Calculated properties

Within vdW-DF-cx, PdNi₅(001) (space group P2/m) (18.3 Å slab) is found to have an electron work function of 5.05 eV.
The (111) face of atokite (Pd₃Sn) (4.7 Å slab) was studied in DFT (PBE), where its electron work function equals 4.85 eV.
Within DFT (PBEsol), InAl₃As₄(100) (space group I4/mmm) (13.4 Å slab) is found to have an electron work function of 4.58 eV.
fcc Pt(001) (13.7 Å slab) was studied in DFT (PBEsol), where its electron work function equals 5.79 eV. As measured, Pt (Fm-3m) has a work function of 5.3 eV (electrode metal).
Within DFT (PBEsol), CoCu(001) (space group P2/m) (18.2 Å slab) is found to have an electron work function of 5.02 eV.
IrRh(110) (space group Pmmm) (4.4 Å slab) was studied in MS2, where its electron work function equals 5.39 eV.
Within DFT (PBE), the (110) surface of VNiSi (space group F-43m) (7.8 Å film) is found to have an electron work function of 4.77 eV.
fluorite-type CoSi₂(111) (15.3 Å slab) was studied in DFT (PBE), where its electron work function equals 5.10 eV. Measurements on CoSi2 (Fm-3m) find a work function of 4.77 eV (photoemission in ultrahigh vacuum).
FeTeSe(100) (space group Pmn2₁) (5.6 Å slab) was studied in DFT (PBE) (remark: doubtful), where its electron work function equals 4.70 eV.
TiTaRu₂(110) (space group P4/mmm) (4.3 Å slab) was studied in r2SCAN meta-GGA, where its electron work function equals 4.35 eV.
The (010) surface of IrPtSi2 (space group P21/m) (5.3 Å film) was studied in DFT (PBEsol), where its electron work function equals 4.90 eV.
AuGa₂(111) (space group Fm3̄m) (3.5 Å slab) was studied in DFT (PBE), where its electron work function equals 4.20 eV.
hexagonal MoP(112̄0) (14.6 Å slab) was studied in DFT (PBE), where its electron work function equals 4.58 eV.
Within DFT-LDA, a sheet of MgSiTe3 (space group R3m) (1 layer) (remark: doubtful) is found to have an electron work function of 6.06 eV.
TaNbRu₂(110) (space group P4/mmm) (4.3 Å slab) was studied in r2SCAN meta-GGA, where its electron work function equals 4.40 eV.
Within r2SCAN meta-GGA, fcc Co(110) (12.2 Å slab) (remark: doubtful) is found to have an electron work function of 4.52 eV. Experiment gives Co (fcc, Fm-3m) a work function of 5 eV.